First-principles data

tantalum molybdenum arsenide (TaMo3As4) [Cmc2_1, #36] by vdW-DF-cx => electronic DOS in a window of about ±0.4 eV centered on the Fermi energy 0.589 states/eV per atom
Ga6AsSb5 [Cm, #8], +0.75% shear deformation between [001] and [010] by GGA-PBE => computed band gap 0.00 eV
aluminum nitride (AlN) by r²SCAN => computed minimum vertical band gap 4.938 eV; vs measured: band gap 6.2 eV (wurtzite, 300 K, direct)
α-ThSi2-type SrSi2, (001)-plane biaxial strain: +0.75% by GGA-PBE => average volume per atom 23.3 Å³/atom; vs measured: unstrained SrSi2 (I41/amd): volume 22.63 Å³/atom (diffraction)
InGaP2 [P3m1], at 6 GPa by r²SCAN => computed minimum vertical band gap 1.253 eV; vs measured: Ga0.5In0.5P (alloy, F-43m) at ambient pressure: band gap 1.98 eV
Hf2TeSeS2, sheet by rSCAN => E_vac − E_VBM 5.88 eV
cubic Ag2O [Pn-3m, #224] by DFT-LDA => average volume per atom 17.0 Å³/atom; vs measured: volume 17.98 Å³/atom (diffraction)
dysprosium manganese rhodium arsenide (DyMn3Rh3As4) [Amm2, #38] by GGA-PBE => unit-cell parameter a 3.845 Å, unit-cell parameter b 7.180 Å, lattice parameter c 12.40 Å
NaMg14Nb intermetallic [P-6m2, #187] by GGA-PBEsol => unit-cell parameter a 6.341 Å, lattice parameter c 10.16 Å, volumetric mass density 2.142 g/cc, mean nearest-neighbour (NN) spacing 3.065 Å, shortest Nb nearest-neighbour distance 3.013 Å, first-shell Nb bond distance (max.) 3.170 Å
FeCoGa2 intermetallic [P2_1, #4] by SevenNet-l3i5 (machine-learned potential) => E_form -0.17 eV/atom
Fe7Co5Ni2 intermetallic [P2/m, #10] by GGA-PBEsol => E_form 0.01 eV/atom
ordered Hf0.25Zr0.75Se2 [Amm2, #38] by SevenNet-0 (machine-learned potential) => E_form -1.18 eV/atom
ordered MoS1.75Se0.25 [Pm, #6], (001)-plane biaxial strain: -1.5% by GFN1-xTB (tight binding) (remark: doubtful: it relaxed to a cell whose proportions differ from the given one's by over 8%) => average volume per atom 17.7 Å³/atom
MoWS2Te2 [P-6m2, #187], uniaxial [1-100] strain of -3% by rVV10 => strain averaged over the two transverse directions 0.669 %
AlB5N4As2 [Cm, #8] by GGA-PBEsol => electronic DOS in a window of about ±0.4 eV centered on the Fermi energy 0.154 states/eV per atom
lithium cadmium fluoride (LiCdF3) [Pm-3m, #221] by PET-MAD-S 1.6 (machine-learned potential) => E_form -2.57 eV/atom
ZrNi4Zn intermetallic [F-43m, #216], uniaxial [001] strain of +1.6% by GGA-PBEsol => average volume per atom 12.5 Å³/atom
tantalum rhenium sulfide (TaReS4) [P-6m2, #187], at 1 GPa by HSE => computed band gap 0.00 eV
Cu3GeO4 [Cm, #8], with the lattice vectors of Sn3GeO4 by vdW-DF-cx => magnetization M 0.00 μB/atom
barium iron molybdenum selenide (Ba2FeMoSe6) [I4/m, #87] by AM05 (remark: doubtful) => spin polarisation in the vicinity of the Fermi level -66.75 %, largest single-site spin moment (m_max) 2.574 Bohr magnetons
CoSrNO2 [P4/mmm, #123], uniaxial [110] strain of +2.4% by WC (remark: doubtful) => spin polarisation in the vicinity of the Fermi level -45.95 %
Zr3Ag4Ge2 [P-62m], -3% biaxial strain in the (0001) plane, other dimensions held by GGA-PBE => electronic DOS in a window of about ±0.2 eV centered on the Fermi energy 0.415 states/eV per atom, strain energy per atom 27.89 meV atom⁻¹, half-trace of the in-plane stress tensor (compression negative) -8.429 GPa
vacancy-ordered double perovskite SnCs2Cl6 [Fm-3m, #225] by GGA-PBEsol => average volume per atom 30.7 Å³/atom; vs measured: volume 30.97 Å³/atom (diffraction)
ScBN2 [Cm], +2% biaxial strain in the (001) plane by GGA-PBE => strain energy per atom 6.083 meV atom⁻¹, half-trace of the in-plane stress tensor (compression negative) 4.969 GPa